At the GGA-PBEsol level, trigonal LaMnSbO6 (P312, #149) (remark: without LO-TO splitting) shows a highest zone-center phonon of 669 cm⁻¹.
At the HSE level, cubic YZrZn2 (Fm-3m, #225) (remark: without LO-TO splitting) shows a highest zone-center phonon of 189 cm⁻¹.
According to GGA-PBEsol, CaRu3B2 (P6/mmm) (remark: without LO-TO splitting) has a highest zone-center phonon of 623 cm⁻¹.
According to GGA-PBEsol, orthorhombic ordered Ga0.8Al0.2N (Imm2, #44) (remark: without LO-TO splitting) has a highest zone-center phonon of 720 cm⁻¹.
At the r²SCAN level, trigonal In2Ga2As3Sb (P3m1, #156) (-0.5% biaxial strain parallel to (0001)) (remark: without LO-TO splitting) shows a highest zone-center phonon of 251 cm⁻¹.
At the GGA-PBEsol level, tetragonal ordered ScW0.5Mo0.5 (P4mm, #99) (remark: without LO-TO splitting) shows a highest zone-center phonon of 248 cm⁻¹.
According to r²SCAN, rhombohedral InGeTe2 (R-3m, #166) ([1-100] axis strained uniaxially by -0.5%) (remark: without LO-TO splitting) has a highest zone-center phonon of 146 cm⁻¹.
At the GGA-PBEsol level, tetragonal Sc8Zr2ZnHg (I4/mmm, #139) (+2% uniaxial deformation along [110], cell otherwise fixed) (remark: without LO-TO splitting) shows a highest zone-center phonon of 223 cm⁻¹.
At the r²SCAN level, rhombohedral ordered HgS0.5Te0.5 (R3m, #160) (remark: without LO-TO splitting) shows a highest zone-center phonon of 262 cm⁻¹.
When unstrained LaCuO2 (3-layer polytype, R-3m) is measured, the highest zone-centre phonon is 652 cm⁻¹ (powder, Raman). According to GGA-PBEsol, delafossite LaCuO2 (R-3m, #166) ([11-20] axis strained uniaxially by +3%) (remark: without LO-TO splitting) has a highest zone-center phonon of 646 cm⁻¹.
At the r²SCAN+rVV10 level, monoclinic SnGe3SeTe3 (Pm, #6) (-1.5% (001) biaxial strain, out-of-plane dimension fixed) (remark: without LO-TO splitting) shows a highest zone-center phonon of 214 cm⁻¹.
According to r²SCAN, MgZnS2 (P3m1) (+1% uniaxial strain along [1-100]) (remark: without LO-TO splitting) has a highest zone-center phonon of 366 cm⁻¹.
At the GGA-PBEsol level, trigonal Pb3HgSe2Te2 (P3m1, #156) (remark: without LO-TO splitting) shows a highest zone-center phonon of 159 cm⁻¹.
According to r²SCAN, NiAs-type MgTe (P63/mmc) (+3% biaxial strain in the (11-20) plane) (remark: without LO-TO splitting) has a highest zone-center phonon of 293 cm⁻¹.
According to HSE, tetragonal Pd3Al2 (I4/mmm, #139) (remark: without LO-TO splitting) has a highest zone-center phonon of 292 cm⁻¹.
Experimentally, unstrained SiC (3C (zinc blende), F-43m) has a highest zone-centre phonon of 797.5 cm⁻¹ (292 K, FTIR reflectance). According to GGA-PBEsol, β-SiC (+0.5% biaxial strain parallel to (111)) (remark: without LO-TO splitting) has a highest zone-center phonon of 786 cm⁻¹.
At the PET-OMat-S (machine-learned potential) level, NiSnO3 (R-3) (-0.75% uniaxial strain along [11-20]) (remark: without LO-TO splitting) shows a highest zone-center phonon of 597 cm⁻¹.
According to PET-OMat-S (machine-learned potential), cubic HgNi (Pm-3m, #221) (remark: without LO-TO splitting) has a highest zone-center phonon of 170 cm⁻¹.
At the GGA-PBEsol level, Zr2TaRu6Al3 (Cmmm) (on the lattice of Zr2TaRu6In3) (remark: without LO-TO splitting) shows a highest zone-center phonon of 299 cm⁻¹.
At the PET-OMat-S (machine-learned potential) level, tetragonal W3ZrTi2N6 (P4/mmm, #123) (remark: without LO-TO splitting) shows a highest zone-center phonon of 622 cm⁻¹.
According to MACE-MPA-0 (machine-learned potential), monoclinic Sc6As2PSb3 (C2/m, #12) (remark: without LO-TO splitting) has a highest zone-center phonon of 282 cm⁻¹.
According to GGA-PBEsol, orthorhombic Zr3SiSe (Cmcm, #63) (+1.6% biaxial strain parallel to (001)) (remark: without LO-TO splitting) has a highest zone-center phonon of 351 cm⁻¹.
At the PET-OMat-S (machine-learned potential) level, CoPbF6 (R-3) (remark: without LO-TO splitting) shows a highest zone-center phonon of 462 cm⁻¹.
At the PET-OMat-S (machine-learned potential) level, cubic Zn2Si (Fm-3m, #225) (remark: without LO-TO splitting) shows a highest zone-center phonon of 218 cm⁻¹.